Simulation summary

With SevenNet-l3i5 (machine-learned potential), we obtain for a neutral S monovacancy (V_S) (site 2 of 5) in Cd6S5Se in Cm (pure-element reservoirs, 36-atom supercell) a formation energy E_f of 2.77 eV.

With WC, we obtain for a Ge atom occupying an O lattice site (Ge_O) (site 1 of 3) in O5Ta2 in Pmmn (x_Ge = 10%) (remark: doubtful) a total spin moment per cell of 0.003 Bohr magnetons.

With DFT-HSE06, we obtain for neutral O in an interstitial position (O_i) in Cd2S5Te3Zn6 in P3m1 (48-atom supercell) a calculated largest spacing between adjacent energy levels near the Fermi level of 1.167 eV and a calculated electronic gap between occupied and empty levels of 1.167 eV.

With PET-OMAD-S (machine-learned potential), we obtain for Ag2Cu3 in P4/nmm a lowest ω_opt(Γ) (< 0 if imaginary) of 52.05 1/cm.

Calculations on a neutral Hf-on-Y antisite defect (Hf_Y) (site 2 of 2) in HfN4Y2Zr in P2/m (32-atom supercell) with DFT-r2SCAN yield an average DOS within approximately ±0.4 eV of the Fermi level of 0.243 states/eV per atom.

Calculations on a neutral Se-on-Te antisite defect (Se_Te) in CuSe2Te2 in P-1 (30-atom supercell) with DFT (LDA) yield an average DOS within approximately ±0.4 eV of the Fermi level of 0.415 states/eV per atom.

With DFT-PBEsol, we obtain for the (100) surface of MnFe3Co2 in Cmmm (7.9 Å film) a specific surface energy of 2.79 J m⁻².

With DFT-PBEsol, we obtain for an As atom occupying an Al lattice site (As_Al) (next to 4 Al and 8 Ni) in Al3Ni5 in Cmmm (1 out of 12) an average DOS within approximately ±0.4 eV of the Fermi level of 0.498 states/eV per atom.

With GAM, we obtain for a Nb atom occupying a Ge lattice site (Nb_Ge) in ilmenite-type GeO3Zn in R-3 (x_Nb = 25%) a total spin moment per cell of 0.919 Bohr magnetons and a largest on-site spin moment of 0.679 Bohr magnetons.

With AM05, we obtain for a neutral Zr monovacancy (V_Zr) in ordered Zr0.5Ti0.5Zn2 in F-43m (pure-element reservoirs, 24-atom supercell) (remark: doubtful: it includes the strain energy of another functional's geometry) a formation energy E_f of 3.50 eV.

With rSCAN, we obtain for NPSc2 in P4/mmm a volume of 15.2 A^3/atom.

With DFT-HSE06, we obtain for wurtzite InAs in P63mc a calculated band gap Eg of 0.45 eV. Experimentally, InAs (wurtzite, P63mc) has a band gap of 0.48 eV (nanostructure, 10 K, polarized photocurrent spectroscopy).

With DFT-HSE06, we obtain for a Ta atom occupying a Mo lattice site (Ta_Mo) (8-fold site) in Cr7Mo6 in R-3m (1 out of 24) an average DOS within approximately ±0.4 eV of the Fermi level of 0.707 states/eV per atom.

With HSEsol, we obtain for Al2O3 in Cmc21 a calculated direct band gap of 5.962 eV. In the lab, Al2O3 (hR10, R-3c) shows a band gap of 8.7 eV (ceramic, >99% purity).

Calculations on AlCuZn2 in I4/mmm with DFT-PBEsol yield a formation enthalpy of -0.04 eV atom⁻¹.

Calculations on Au2MgYZn2 in P-3m1 with DFT-HSE06 yield a calculated band gap Eg of 0.00 eV.